compound  symmetry  case  theory  remark  result  expt.
As$_{2}$GeK$_{2}$  C2/c  Sn at the As position, 1 in 12  DFT-PBEsol  doubtful: it includes the strain energy of another functional's geometry  substitution energy 1.2 eV  -
zinc blende cadmium telluride  -  (1 1 0)-oriented surface, 11.7 Å film  DFT-PBE  -  E$_{vac}$ − E$_{VBM}$ 5.3 eV  ionisation energy 5.78 eV ((110) face)
Mo$_{3}$S$_{4}$Se$_{2}$  -  isolated sheet  vdW-DF2  -  E$_{vac}$ − E$_{VBM}$ 5.9 eV  -
HgSSeZn  R3m  (11$\bar{2}$0)-oriented surface, 8.1 Å film  DFT-PBEsol  -  theoretical minimum direct band gap 1.202 eV  -
As$_{4}$CZr$_{4}$  I4/mmm  (1 0 0)-oriented surface, 9.3 Å film  DFT-PBE  -  E$_{vac}$ − E$_{VBM}$ 4.5 eV  -
WMo2  Cmcm  -  EAM (force field)  -  volume 16 A^3/atom  -
AlAs$_{3}$Ga$_{2}$InSb  Cm  -  DFT-PBEsol  -  volume 25 A^3/atom  -
Janus SSeSn  -  isolated sheet, 1 layer  r2SCAN+D3(BJ)  -  formation energy -0.4 eV atom⁻¹  -